Crystal & Space group & expt. & Functional & Mean atomic volume [Å³/atom] \\
\hline
NiRbSb$_2$Zn$_4$ & P4/mmm & - & r²SCAN+rVV10 & 23 \\
YAlB2O6 & C2/c & - & GGA-PBE & 9 \\
CoF$_4$N$_2$O$_2$ & P2/m & - & r²SCAN+U+rVV10 & 14 \\
rubidium auride & Fm$\bar{3}$m & RbAu (Pm-3m): volume 34.41 Å³/atom (293 K, diffraction) & r²SCAN+rVV10 & 40 \\
BrCl$_5$CrMn$_2$ & Pmn2$_1$ & - & r²SCAN+U & 24 \\
Fe$_2$KN$_2$ & I4/mmm & - & GGA-PBE & 13 \\
alpha-Sr3(PO4)2 & R-3m & volume 12.69 Å³/atom (diffraction) & r2SCAN meta-GGA & 13 \\
BiCuNa$_2$ & Cmcm & - & r2SCAN meta-GGA & 26 \\